DFT results

formula; symmetry; theory; result; observed
Ta4AlC3 MAX phase; -; HSEsol; "orientation-averaged shear modulus G 170 GPa; effective isotropic Young modulus Y 421 GPa; orientation-averaged Poisson's ratio 0.238; elastic stiffness constant C11 518 GPa; elastic stiffness constant C12 151 GPa; elastic stiffness constant C13 149 GPa"; shear modulus 132 GPa (β, 413 MAX phase), Young's modulus 324 GPa, Poisson's ratio 0.23 (β)
bertrandite (Be4Si2O7(OH)2); -; revTPSS; "orientation-averaged shear modulus G 72.9 GPa; effective isotropic Young modulus Y 159 GPa; orientation-averaged Poisson's ratio 0.0921; elastic stiffness constant C11 209 GPa; elastic stiffness constant C12 2.7 GPa; elastic stiffness constant C13 19.1 GPa"; -
PbBrF; P4/nmm; DFT (r2SCAN); "orientation-averaged shear modulus G 17.4 GPa; effective isotropic Young modulus Y 45.3 GPa; elastic stiffness constant C11 77.8 GPa; elastic stiffness constant C12 39.0 GPa; elastic stiffness constant C13 32.6 GPa; elastic stiffness constant C33 33.7 GPa"; -
zinc blende ZnSe; F-43m; optB86b-vdW; "orientation-averaged shear modulus G 27.1 GPa; effective isotropic Young modulus Y 70.7 GPa; orientation-averaged Poisson's ratio 0.306; elastic stiffness constant C11 82.8 GPa; elastic stiffness constant C12 49.6 GPa; elastic stiffness constant C13 49.6 GPa"; shear modulus 28.5 GPa (polycrystal), Young's modulus 69 GPa, Poisson's ratio 0.28 (zinc blende), C11 82.6 GPa (cubic), C12 50.6 GPa (zinc blende)
face-centered cubic aluminium; -; BLYP; "orientation-averaged shear modulus G 12.0 GPa; effective isotropic Young modulus Y 33.7 GPa; orientation-averaged Poisson's ratio 0.398; elastic stiffness constant C11 74.9 GPa; elastic stiffness constant C12 44.7 GPa; elastic stiffness constant C13 44.7 GPa"; shear modulus 26 GPa (typical value), Young's modulus 69 GPa (293 K), Poisson's ratio 0.34 (face-centered cubic), C11 107 GPa (cubic, single crystal, 298 K), C12 61 GPa (fcc, single crystal, 298 K)
ThO2; Fm-3m; hybrid DFT (HSE06); "orientation-averaged shear modulus G 98.0 GPa; effective isotropic Young modulus Y 254 GPa; orientation-averaged Poisson's ratio 0.293; elastic stiffness constant C11 384 GPa; elastic stiffness constant C12 115 GPa; elastic stiffness constant C13 115 GPa"; shear modulus 94.2 GPa (thorianite, fluorite type), Young's modulus 240 GPa (ceramic, 99.5% pure, not fully dense (9.25 g/cm3)), Poisson's ratio 0.275 (ceramic, density 9.722 g/cm3), C11 367 GPa (cubic, single crystal, 298 K), C12 106 GPa (cubic, single crystal, 298 K)
dicalcium ferrite; Pnma; vdW-DF-cx; "orientation-averaged shear modulus G 50.3 GPa; effective isotropic Young modulus Y 134 GPa; orientation-averaged Poisson's ratio 0.327; elastic stiffness constant C11 187 GPa; elastic stiffness constant C12 93.6 GPa; elastic stiffness constant C13 90.8 GPa"; -
calcite calcium carbonate; R-3c; RPBE; "orientation-averaged shear modulus G 30.0 GPa; effective isotropic Young modulus Y 77.9 GPa; orientation-averaged Poisson's ratio 0.298; elastic stiffness constant C11 129 GPa; elastic stiffness constant C12 48.1 GPa; elastic stiffness constant C13 42.4 GPa"; shear modulus 30.7 GPa (calcite), Young's modulus 88.3 GPa (polycrystal, 298 K, pressed powder compact, extrapolated to zero porosity, four-point beam flexure), Poisson's ratio 0.317 (calcite, 298 K, Hill average from measured single-crystal stiffnesses, ultrasonic pulse), C11 144.8 GPa (calcite, single crystal, 348 K), C12 53.9 GPa (calcite), C13 51.2 GPa (calcite, single crystal)